Calculated properties

ordered W₀.₅Mo₀.₅O₃ (P4mm, no. 99) / MACE-MPA-0 (machine-learned potential) (remark: without LO-TO splitting) / highest zone-center phonon 964 cm-1
Ba2 S6 Ti1 Zr1 (P3̄m1, no. 164), -1.2% biaxial strain parallel to (112̄0) / PET-OMat-S (machine-learned potential) / energy relative to the unstrained cell 1.769 meV/atom / mean in-plane stress, positive in tension -0.955 GPa
GeSiCSn (Cm), +0.75% biaxial strain in the (100) plane / PBE / volume 19.6 Å³/atom
Pd1 Pt1 Sn2 (Pmn2₁, no. 31), shear strain of +1.5% between the [010] and [100] directions / rSCAN / density of states within about 0.2 eV of the Fermi level 0.232 states/eV per atom
AlGa2P3 (I-4m2) / SevenNet-0 (machine-learned potential) / volume 20.9 Å³/atom
Mg1 O3 Ru1 (R3̄, no. 148) / LAK (remark: doubtful: the average over energy may be far from the value at the Fermi level itself, and can even change the other way) / density of states within about 0.2 eV of the Fermi level 0.682 states/eV per atom
C1 N1 Ti2 (R3̄m, no. 166), +1.5% biaxial strain parallel to (0001) / AM05 / calculated band gap 0.00 eV
ordered In₀.₅Al₀.₅N (P6̄m2, no. 187) / r²SCAN / volume 12.6 Å³/atom
MgZnGe2O6 (R3), -0.8% uniaxial strain along [11-20] / PBEsol / energy relative to the unstrained cell 0.533 meV/atom / uniaxial stress, positive in tension -2.150 GPa
zinc-blende GaAs / PBEsol / lattice constant a 5.690 Å / density 5.215 g/cm³ / mean distance to the nearest neighbour 2.464 Å / shortest distance from As to its first shell of neighbours 2.464 Å / longest distance from As to its first shell of neighbours 2.464 Å [lab value: a = 5.654 Å (zincblende), density 5.32 g/cm³ (semi-insulating)]
S4 Ta1 W1 (P6̄m2, no. 187) / r2SCAN+D3(BJ) / volume 18.7 Å³/atom
Ni1 Si2 Ti1 (P4/mmm, no. 123), -3% biaxial strain parallel to (001) / r²SCAN / density of states within about 0.2 eV of the Fermi level 0.484 states/eV per atom / energy relative to the unstrained cell 24.15 meV/atom / mean in-plane stress, positive in tension -11.01 GPa
Nb2 P3 Ta1 (I4/mmm, no. 139), at p = 12 GPa / AM05 / calculated band gap 0.00 eV
Fe1 O6 Ru1 Sr2 (P4/mmm, no. 123), uniaxial strain ε = +0.75% along [110] / revPBE+U (remark: doubtful: the cell isn't fully relaxed) / volume 12.8 Å³/atom
fcc Ir (Fm-3m) / r²SCAN / elastic constant C44 276.5 GPa / Poisson's ratio (Hill average) 0.239 / longitudinal speed of sound in a polycrystal 5.591 km/s / transverse speed of sound in a polycrystal 3.275 km/s / elastic Debye temperature 445.4 K [lab value: C44 256 GPa (single crystal, 300 K), Poisson's ratio 0.2495 (cubic, 298 K), longitudinal speed of sound 5.416 km/s (cubic, 0 K), transverse speed of sound 3050 m/s (fcc), Debye temperature 425 K (A1)]
K2 O4 W1 (C2/m, no. 12), +1.6% biaxial strain parallel to (001) / PBE0@PBE / calculated band gap 6.94 eV